| formula | space group | case | functional | volume [Å^3/atom] | expt. |
|---|---|---|---|---|---|
| Ba6Re2N6O | R-3 | -1.6% biaxial strain in the (0001) plane | PET-OMat-S (machine-learned potential) | 22 | - |
| MoIr2Co | Cmcm | - | PET-OMAD-S (machine-learned potential) | 13 | - |
| alpha-AgSbS2 | C2/c | started as C2/c | DFT (r2SCAN) | 24 | volume 23.17 Å³/atom (diffraction) |
| Cd2InVAs4 | I-4 | -0.75% biaxial strain in the (001) plane | DFT (r2SCAN) | 26 | - |
| Nb4Ag3 | P6/mmm | - | DFT-PBEsol | 17 | - |
| InC4O2F2 | P-1 | - | rev-vdW-DF2 | 13 | - |
| NbRe3S4Se4 | P-6m2 | - | r2SCAN+D3(BJ) | 20 | - |
| InSb5Te9 | P3m1 | - | r2SCAN+D3(BJ) | 33 | - |
| Ni5ZnAl2 | Cmmm | - | DFT (r2SCAN) | 11 | - |
| ScV2Si4 | I4/mmm | at 8 GPa | TM | 13 | - |
| ZnSb2O6 | P-31m | - | DFT (r2SCAN) | 12 | ZnSb2O6 (P42/mnm): volume 11.19 Å³/atom (diffraction) |
| Nb3Ti2Mo2 | R-3m | - | PET-OMAD-S (machine-learned potential) | 16 | - |
| RbPaF6 | Cmme | - | r2SCAN+D3(BJ) | 19 | volume 17.73 Å³/atom (diffraction) |
| Na2FeO4 | Cmcm | - | DFT-PBEsol | 14 | - |
| PtInSi | P4/nmm | - | DFT (r2SCAN) | 19 | - |
| Nb5Sn | Cmmm | - | BEEF-vdW | 19 | - |